r2SCAN meta-GGA run on BaPt4Al4 [No. 129] finished: bulk modulus = 63 GPa
HSE06 hybrid DFT run on AgGeH2SI3 [Cc] finished: average volume per atom = 32.2 Å³/atom
r2SCAN meta-GGA run on Fe2Co4NiAl3 [R-3m] finished: max. atomic moment = 3.01 Bohr magnetons, volume magnetization μ0M = 1.12 T, abs((N_↑ − N_↓)/(N_↑ + N_↓)) at EF = 97 %, energy change from FM to the most stable non-FM ordering = 25.5 meV per magnetic atom
r²SCAN+rVV10 run on PaCl5 [No. 15] finished: average volume per atom = 29.9 Å³/atom [expt.: volume 30.38 Å³/atom (diffraction)]
r²SCAN+U run on Ba3HgMn4(SO4)8(111) slab [No. 1] finished: surface energy = 0.46 J/m2
r²SCAN+rVV10 run on Pt8GaAs [P4/m], (120) surface finished: surface energy = 1.46 J/m2
DD-r²SCANH with spin-orbit coupling run on Cu2SiO3 [No. 111] finished: DD-r²SCANH Eg(min. direct) − Eg(fundamental) = 0.00 eV
r2SCAN meta-GGA run on W3Ni2N [P4132] finished: calculated Eg = 0.00 eV
r²SCAN+rVV10 run on NbMoPt6 [P4/mmm] finished: average volume per atom = 15.3 Å³/atom
r2SCAN meta-GGA run on Ti3SnO8 [P2], (11-1) surface finished: surface energy = 1.18 J/m2
r2SCAN meta-GGA run on PbS2 [No. 140] finished: shear modulus G = 25 GPa, Young's modulus (Y) = 65 GPa
HSEsol run on Ag15Mg8InGe8Se32 [P2] finished: calculated Eg (with SOC) = 0.86 eV, density ρ = 5.16 g/cm^3, formation energy with respect to competing phases = 33 meV atom⁻¹
r2SCAN meta-GGA run on NdSbO4 [No. 15] finished: ΔEf = -2.51 eV per atom
r2SCAN meta-GGA run on AgCu2O4 [No. 14] finished: average volume per atom = 11.6 Å³/atom
r2SCAN meta-GGA run on HfTa2Nb2W12Os2(10-11) slab [No. 166] finished: surface energy = 3.53 J/m2
r²SCAN+rVV10 run on InGa2Sb2As [No. 36] finished: average volume per atom = 28.2 Å³/atom
r²SCAN+rVV10 run on KGaHf2O6 [No. 63] finished: calculated Eg = 4.47 eV
r2SCAN meta-GGA run on Sc6Hf15C19 [No. 147] finished: shear modulus G = 151 GPa, Young's modulus (Y) = 358 GPa
r2SCAN meta-GGA run on Ag3TaTe4(310) slab [No. 215] (remark: may be polar) finished: surface energy = 0.41 J/m2
r²SCAN, against HSE06's band edges run on chalcopyrite ZnSiAs2, H in an interstitial position finished: position of the defect's donor level below E_CBM = 0.95 eV, acceptor ionisation energy (EA − EV) = 0.81 eV, distance of the deepest charge transition level from the closer band edge = 0.81 eV, ΔE_form(H_i, q = +1) at the VBM = 1.17 eV
r²SCAN+rVV10 run on KSr3N6 [No. 129] finished: ΔEf = -0.61 eV per atom
r2SCAN meta-GGA run on LuGaF6(0001) slab [No. 148] finished: surface energy = 0.94 J/m2
DFT (PBEsol) run on Ba6Mg23 [Fm-3m], (110) surface finished: surface energy = 0.65 J/m2
DFT (PBEsol) run on Y2Si2O7 [No. 54] finished: ΔEf = -3.23 eV per atom
r²SCAN+rVV10 run on (H3O)CdCl2F(0001) slab [No. 164] finished: E_vac − E_VBM (semilocal DFT) = 8.30 eV, semilocal EA = 4.09 eV
r2SCAN meta-GGA run on Zr4SiC2N3 [P3m1] finished: ΔEf = -1.36 eV per atom
r2SCAN meta-GGA run on Ni2GeSi [Pmn21] finished: bulk modulus = 164 GPa
r²SCAN+rVV10 run on Hg5(SO4)S4 [No. 1] finished: shear modulus G = 9 GPa, Young's modulus (Y) = 26 GPa
r2SCAN meta-GGA run on Gd2Ge2O7 [P41212], (101) surface finished: surface energy = 1.25 J/m2
r2SCAN meta-GGA run on Hf4Au3AlN2(0001) slab [No. 164] finished: r2SCAN molecular adsorption energy of H2O = -0.73 eV
r2SCAN meta-GGA run on DyGaO3 [No. 62] finished: bulk modulus = 205 GPa
r2SCAN meta-GGA run on Ni2PdGe3 [Cmmm] finished: magnetization M = 0.00 Bohr magnetons per atom